Simulation summary

According to DFT-PBEsol, LaCo2B2 (space group Fddd, orthorhombic) has a calculated E_gap of 0.0 eV. In the lab, LaCo2B2 (I4/mmm) shows a band gap of 0 eV (metallic, no gap).

According to DFT-PBEsol, Hg3SSe2 (space group P3m1) (at 4 GPa) has a calculated E_gap of 0.0 eV.

At the hybrid DFT (HSE06) level, Nb3W2Al (space group P4/mmm) (on the lattice of V3W2Al) shows a calculated E_gap of 0.0 eV.

According to HISS, B5N2As2Sb (space group R3m, rhombohedral) has a calculated E_gap of 0.0 eV.